Task: estimate the r²SCAN result for antiperovskite Ca₃SbN.
Answer: cell volume per atom 22.8 Å^3/atom
Measurements on it find a volume of 22.87 Å³/atom (diffraction).

Q: What does r²SCAN give for Ti₂CN [I4₁/amd]?
A: The cell volume per atom is 9.8 Å^3/atom.

Q: What does r²SCAN+rVV10 give for BiPtCl [P4/nmm]?
A: The cell volume per atom is 22.8 Å^3/atom.

Q: What does HSE06 give for PbTiO₃ [R3m]?
A: The cell volume per atom is 12.5 Å^3/atom.
When PbTiO3 (P4mm) is measured, the volume is 12.68 Å³/atom (298 K, diffraction).

Q: What does r²SCAN give for ordered Hf₀.₅Zr₀.₅H [Pmmm]?
A: The cell volume per atom is 12.7 Å^3/atom.

Q: What does r²SCAN+rVV10 give for CsInO₂ [R-3m]?
A: The cell volume per atom is 16.7 Å^3/atom.

Task: estimate the r²SCAN+rVV10 result for CuMo₃Te₃ [P6₃/m].
Answer: cell volume per atom 24.4 Å^3/atom

Q: What does r²SCAN give for OsP₂ [P2₁/m] (no spin)?
A: The cell volume per atom is 16.1 Å^3/atom.
As measured, OsP2 (Pnnm) has a volume of 14.64 Å³/atom (diffraction).

Task: estimate the r²SCAN+rVV10 result for Cs2ZrSe3 [Cmcm].
Answer: cell volume per atom 36.8 Å^3/atom

Q: What does r²SCAN+rVV10 give for Sn(OH)2 [Fdd2]?
A: The cell volume per atom is 11.9 Å^3/atom.

Q: What does r²SCAN+rVV10 give for NaNbB₂O₆ [Cc]?
A: The cell volume per atom is 12.1 Å^3/atom.

Q: What does r²SCAN give for SrCa(TeO3)2 [P1]?
A: The cell volume per atom is 16.6 Å^3/atom.

Task: estimate the r²SCAN+rVV10 result for K₂MgSnTe₄ [I-42m].
Answer: cell volume per atom 33.8 Å^3/atom

Q: What does r²SCAN give for LaFe₄Sb₁₂ [Im-3]?
A: The cell volume per atom is 22.7 Å^3/atom.

Q: What does r²SCAN give for MgTlBiH [P4/nmm]?
A: The cell volume per atom is 21.7 Å^3/atom.

Q: What does r²SCAN give for B2 IrAl?
A: The cell volume per atom is 13.4 Å^3/atom.

Q: What does r²SCAN give for LiRaP [P63/mmc]?
A: The cell volume per atom is 27.6 Å^3/atom.

Q: What does vdW-DF3-opt2 give for TiTeS [P3m1]?
A: The cell volume per atom is 22.7 Å^3/atom.

Q: What does PBE give for LiMgRh3Zn [P-6]?
A: The cell volume per atom is 14.2 Å^3/atom.

Q: What does r²SCAN give for Sc5Pt2Bi [I4/mcm]?
A: The cell volume per atom is 21.6 Å^3/atom.

Task: estimate the r²SCAN result for ScZn2 [P63/mmc].
Answer: cell volume per atom 16.5 Å^3/atom

Task: estimate the r²SCAN+rVV10 result for Li2ZnIn [F-43m].
Answer: cell volume per atom 16.4 Å^3/atom

Task: estimate the optB86b-vdW result for TeSe₂ [P-3m1].
Answer: cell volume per atom 26.9 Å^3/atom

Q: What does HSE06+D3 give for Cs₂PbI₂Br₂ [I4/mmm]?
A: The cell volume per atom is 45.6 Å^3/atom.